Q: What does DFT-r2SCAN give for LiCoNi<sub>2</sub> [Fm-3m]?
A: The cell volume per atom is 11 Å3/atom.

Task: estimate the r²SCAN+U result for alluaudite-type Na<sub>2</sub>MnFe<sub>2</sub>(PO<sub>4</sub>)<sub>3</sub>.
Answer: cell volume per atom 11 Å3/atom

Q: What does DFT-r2SCAN give for GaB [P-3]?
A: The cell volume per atom is 12 Å3/atom.

Task: estimate the DFT-r2SCAN result for SrNbWTe5 [P-1].
Answer: cell volume per atom 30 Å3/atom

Task: estimate the r²SCAN+rVV10 result for BeHgTe2 [I-42d].
Answer: cell volume per atom 28 Å3/atom

Q: What does r²SCAN+U give for LiMgZnCoMn<sub>2</sub>O<sub>8</sub> [Pmn2<sub>1</sub>]?
A: The cell volume per atom is 10 Å3/atom.

Q: What does r²SCAN+rVV10 give for PdHg<sub>4</sub> [Im-3m]?
A: The cell volume per atom is 24 Å3/atom.

Task: estimate the r²SCAN+rVV10 result for Y2MoO6 [P-421m].
Answer: cell volume per atom 13 Å3/atom
When Y2MoO6 (C2/c) is measured, the volume is 12.70 Å³/atom (diffraction).

Task: estimate the r²SCAN+rVV10 result for WS<sub>4</sub> [P2<sub>1</sub>].
Answer: cell volume per atom 22 Å3/atom

Q: What does r²SCAN+rVV10 give for TiRuS<sub>3</sub> [P6<sub>3</sub>22]?
A: The cell volume per atom is 16 Å3/atom.

Task: estimate the DFT-r2SCAN result for NiPdO3 [Cmmm].
Answer: cell volume per atom 10 Å3/atom

Task: estimate the DFT-r2SCAN result for Sc16NiGa6Al9 [Fm-3m].
Answer: cell volume per atom 19 Å3/atom